Task: estimate the PBE+D3(BJ) result for TaSTe in R3m.
Answer: density of states within about 0.2 eV of the Fermi level 0.967 states/eV per atom and mean Fermi velocity 2.188 10⁵ m/s

Task: estimate the GGA-PBE result for alpha-lithium iodate (+2% (0001) biaxial strain, out-of-plane dimension fixed).
Answer: lowest optical phonon at the zone centre (negative if imaginary) 62.46 cm⁻¹, mean electronic relative permittivity 3.461, long-wavelength refractive index (mean over directions) 1.860 and birefringence (extraordinary less ordinary index) -0.153
Experiment gives unstrained LiIO3 (P63) an electronic permittivity of 3.61 (in the basal plane, measured optical dielectric tensor). Experiment gives unstrained LiIO3 (hexagonal, P63) a refractive index of 1.883 (at 633 nm). Experiment gives unstrained LiIO3 (α, P63) a size of the birefringence of 0.1406 (single crystal, at 1060 nm).

Q: What does rigid-ion Morse (force field) give for TiZrBa$_2$O$_6$ in P4/mmm ((100) in-plane biaxial strain of +1%)?
A: The lowest optical phonon at the zone centre (negative if imaginary) is 101.3 cm⁻¹.

Task: estimate the SevenNet-0 (machine-learned potential) result for LaYAl2O6 in I-42m (+2.4% uniaxial strain along [110], other dimensions held).
Answer: energy relative to the unstrained cell 5.179 meV/atom and uniaxial stress, positive in tension 6.229 GPa

Task: estimate the MS2 result for PbTiO3 in Amm2.
Answer: computed smallest direct gap 2.705 eV

Q: What does MACE-MPA-0 (machine-learned potential) give for PdNi in P-3m1 (-3% biaxial strain in the (0001) plane, other dimensions held)?
A: The energy relative to the unstrained cell is 35.10 meV/atom and the mean in-plane stress, positive in tension is -15.52 GPa.

Task: estimate the WC result for zinc-blende GeC in F-43m (-2.25% biaxial strain in the (110) plane).
Answer: volume 11.7 Å³ per atom

Q: What does HSE03 give for rutile (titanium dioxide) (+3.6% (001) biaxial strain, out-of-plane dimension fixed)?
A: The computed smallest direct gap is 3.052 eV.
In experiments on unstrained TiO2 (rutile, P42/mnm), the smallest direct gap is 3.2 eV.

Q: What does PET-OMat-S (machine-learned potential) give for Ga$_8$AuSb in C222?
A: The formation energy is -0.03 eV per atom.

Q: What does GGA-PBE give for MgZnO2 in Pmn21?
A: The energy relative to the P3m1 order is -0.273 meV/atom.

Q: What does GGA-PBEsol give for Zn$_2$ScAu in Fm-3m?
A: The density of states within about 0.2 eV of the Fermi level is 0.306 states/eV per atom and the mean Fermi velocity is 6.571 10⁵ m/s.

Task: estimate the PW91 result for Sn$_2$CuZnO$_6$ in Cm.
Answer: largest spin moment on one atom 0.582 μB

Task: estimate the r²SCAN result for FeCr$_5$Se$_3$Te$_3$ in P3m1 ((0001) in-plane biaxial strain of -1%).
Answer: net magnetic moment 1.78 μB per atom

Q: What does GGA-PBEsol give for silver chromium disulfide in R3m ((0001) in-plane biaxial strain of -2%)?
A: The largest spin moment on one atom is 2.559 μB, the energy relative to the unstrained cell is 5.488 meV/atom and the mean in-plane stress, positive in tension is -2.571 GPa.
In experiments on unstrained AgCrS2 (R3m), the ordered moment is 2.66 μB (for Cr, 1.5 K, neutron powder diffraction).

Q: What does SevenNet-0 (machine-learned potential) give for GeSi$_2$N$_4$ in Imma ((001) in-plane biaxial strain of +0.8%)?
A: The energy relative to the unstrained cell is 1.465 meV/atom and the mean in-plane stress, positive in tension is 3.204 GPa.

Q: What does PET-OMat-S+D3(BJ) (machine-learned potential) give for CuBiSeO in P4/nmm (at 8 GPa)?
A: The volume is 15.6 Å³ per atom.